Q: What does TPSS give for an isolated sheet of ordered W0.5Mo0.5SO (remark: doubtful: it includes the strain energy of another functional's geometry)?
A: The enthalpy of mixing from the two-dimensional end members WMoO4 and WMoS4 of the same structure type is 43.49 meV per atom.

Q: What does revPBE give for the (11-20) surface of CoAg (R-3m) (8.1 Å film) (remark: doubtful: it includes the strain energy of another functional's geometry)?
A: The surface energy σ is 1.13 J m⁻².

Q: What does GGA-PBEsol give for the VMoCo2Si2(1 0 0) surface (Pmn21) (7.1 Å thick film)?
A: The mean nearest-neighbour (NN) spacing is 2.309 Å, the slab thickness between the outermost nuclei is 5.668 Å and the smallest interatomic separation is 2.179 Å.

Q: What does RPBE give for the AuGa(0 1 0) surface (Pnma) (7.5 Å thick film) (remark: doubtful)?
A: The DOS within ~0.2 eV of EF is 0.397 states/eV per atom.

Task: estimate the GGA-PBE result for the ordered Ta0.25Nb0.75O2(0 1 0) surface (Cmmm) (10.5 Å thick film).
Answer: mean nearest-neighbour (NN) spacing 1.973 Å, slab thickness between the outermost nuclei 9.604 Å and smallest interatomic separation 1.859 Å

Task: estimate the PET-OMat-S (machine-learned potential) result for Al3InN4 (P-43m).
Answer: average volume per atom 11.8 Å³/atom

Task: estimate the rev-vdW-DF2 result for an isolated sheet of ordered TlCl0.5I0.5 (Amm2) (3-layer stack).
Answer: mean nearest-neighbour (NN) spacing 3.138 Å, z_max − z_min of the atomic positions 15.86 Å and average layer spacing d_avg 6.230 Å

Q: What does GGA-PBEsol give for a neutral tantalum-on-niobium antisite defect (Ta_Nb) in ordered Ta0.5Nb0.5C (R-3m) (28-atom host supercell)?
A: The DOS within ~0.4 eV of EF is 0.332 states/eV per atom.

Task: estimate the GGA-PBEsol result for the YSc4N5(1 1 0) surface (C2/m) (9.1 Å thick film).
Answer: IP 3.47 eV

Task: estimate the GGA-PBEsol result for Pd substituting for Ni in NiFe (R-3m) (1 in 16).
Answer: lattice parameter a 2.485 Å, unit-cell edge length c 12.28 Å, avg. dopant–NN distance (12 neighbors) 2.537 Å and volume change per atom 1.628 %

Task: estimate the GGA-PBEsol result for the L12 PdAu3(1 1 1) surface (9.5 Å thick film).
Answer: calculated Eg 0.00 eV

Q: What does r²SCAN give for the (11-20) surface of InAuNiSn (P3m1) (8.3 Å film)?
A: The WF is 4.45 eV.

Q: What does HSE06@PBE give for a (110)-oriented film of LiCl (around 7 angstroms thick, outermost lithium swapped out for silver)?
A: The calculated direct band gap is 3.836 eV.

Q: What does HSE06@PBE give for the (100) surface of LiBaGaP2 (I-4m2) (7.9 Å film)?
A: The CBM depth below vacuum is 3.55 eV.

Task: estimate the r²SCAN result for a neutral missing antimony atom (v_Sb) in Y3Au3Sb4 (I-43d) (40-atom host supercell, chemical potentials taken from the elemental phases).
Answer: ΔEf 2.65 eV

Q: What does GGA-PBEsol give for the Sn3Ge2Si(11-20) surface (P3m1) (6.4 Å layer with hydrogen surface passivation)?
A: The centre-to-centre vertical distance between the film's highest and lowest atoms other than hydrogen is 4.642 Å and the closest contact distance among atoms other than hydrogen is 2.414 Å.

Task: estimate the LDA result for Rb2SnI6 (Fm-3m).
Answer: average volume per atom 40.0 Å³/atom
As measured, it has a volume of 43.36 Å³/atom (diffraction).

Q: What does MACE-MPA-0 (machine-learned potential) give for B4C (Cm)?
A: The formation energy is -0.07 eV atom⁻¹.
As measured, B4C (R-3m) has a formation enthalpy of -71 kJ/mol (298 K).

Task: estimate the GGA-PBE result for Ag2CaNI (P4/mmm).
Answer: calculated Eg 0.00 eV

Q: What does GGA-PBE give for the In2AlAs3(0 1 0) surface (Cc) (19.2 Å thick film)?
A: The calculated direct band gap is 0.673 eV.

Q: What does GGA-PBEsol give for the RuRh(1 0 0) surface (C2) (5.7 Å thick film)?
A: The mean nearest-neighbour (NN) spacing is 2.546 Å, the slab thickness between the outermost nuclei is 4.359 Å and the smallest interatomic separation is 2.494 Å.

Task: estimate the GGA-PBE result for the (010) surface of brookite TiO2 (Pbca) (9.3 Å film).
Answer: CBM depth below vacuum 5.28 eV
Measurements on TiO2 (phase not stated) find an electron affinity of 4 eV.

Q: What does GGA-PBE give for the (100) surface of NaSn2 (Fmmm) (11.6 Å film)?
A: The WF is 3.32 eV.

Task: estimate the PBE0@PBE result for the Si2N2O(0 1 0) surface (Cmc21) (11.1 Å thick film).
Answer: CBM depth below vacuum 2.63 eV

Task: estimate the HSE06 result for ordered Mg0.5Zn0.5Al2Se4 (F-43m) (remark: doubtful: it includes the strain energy of another functional's geometry).
Answer: alloy formation enthalpy from the Fd-3m parent compounds ZnAl2Se4 and MgAl2Se4 1.274 meV per atom

Q: What does GGA-PBEsol give for alpha-quartz GeO2 (P3121)?
A: The orientationally averaged electronic relative permittivity εr,∞ is 3.176, the static refractive index n(0) averaged over directions is 1.782 and the refractive index difference ne − no is 0.031.
In experiments on GeO2 (P3121), the refractive index is 1.735 (quartz) and the size of the birefringence is 0.04 (hexagonal). In experiments on GeO2 (P42/mnm), the electronic permittivity is 4.4 (along c).

Task: estimate the LDA result for AlCu (C2/m) (remark: doubtful: it includes the strain energy of another functional's geometry).
Answer: formation energy -0.15 eV atom⁻¹
As measured, AlCu (η2, C2/m) has a formation enthalpy of -39.9 kJ/mol, or -0.207 eV/atom.

Task: estimate the GGA-PBEsol result for Sc substituting for Ta in TaWS2Se2 (P3m1) (1 in 4).
Answer: DOS within ~0.4 eV of EF 0.273 states/eV per atom

Q: What does GGA-PBEsol give for MoWMn2Co4P4 (Pm)?
A: The formation energy is -0.65 eV atom⁻¹.

Task: estimate the GGA-PBE result for a chlorine atom occupying an oxygen lattice site (Cl_O) (site 2 of 2) in ordered Ba0.5Ca0.5WO4 (C2) (substitution level 1/16).
Answer: lattice parameter a 7.967 Å, lattice parameter b 12.26 Å, unit-cell edge length c 5.725 Å, avg. dopant–NN distance 2.441 Å and volume change per atom 5.518 %

Q: What does GGA-PBE give for As substituting for Te in LaTeF (P4/nmm) (1 in 8) (remark: doubtful: the moment doesn't fit the electron count, so bands are partly filled on this k-mesh)?
A: The total spin moment ms of the cell is 0.556 Bohr magnetons and the largest local spin magnetic moment μ_spin is 0.210 Bohr magnetons.

Q: What does LDA give for Ti2CN (R-3m)?
A: The DOS within ~0.4 eV of EF is 0.311 states/eV per atom.